We ran r2SCAN+rVV10 on NiS5TiY in No. 12 and found that its V/N is 18.3 A^3/atom.
When LiMgN8Sc5V2 in No. 156 is calculated with DFT-PBEsol (remark: the magnetic order is undecided), the maximum local magnetic moment is 0.40 μ_B, the volume magnetization μ0M is 0.00 T, the Fermi-level spin polarization magnitude is 0.00 % and the magnetic energy difference ΔE = E_other − EFM (lowest-energy other order) is -2 meV per magnetic atom.
We ran DFT-r2SCAN on Ru3Tc in No. 51 and found that its shear modulus G is 202 GPa and its Young's modulus is 506 GPa.
When CoCrP3PdSr in No. 36 is calculated with DFT-r2SCAN, the maximum local magnetic moment is 2.83 μ_B, the volume magnetization μ0M is 0.28 T, the Fermi-level spin polarization magnitude is 27 % and the magnetic energy difference ΔE = E_other − EFM (lowest-energy other order) is 18 meV per magnetic atom.
We ran DFT-HSE06 on Cu7O3(AsO4)F5 in Fdd2 and found that its computed minimum direct band gap is 3.03 eV.
When α-boron oxide is calculated with r2SCAN0, the V/N is 9.0 A^3/atom. Measurements on it find a volume of 9.05 Å³/atom (diffraction).
When F6FeMn2 in No. 136 is calculated with DFT-r2SCAN, the net spin moment is 0.00 μB/atom.
When GePd5 in No. 12 is calculated with linear response in r2SCAN, the electron-phonon coupling constant λ (r2SCAN) is 0.21.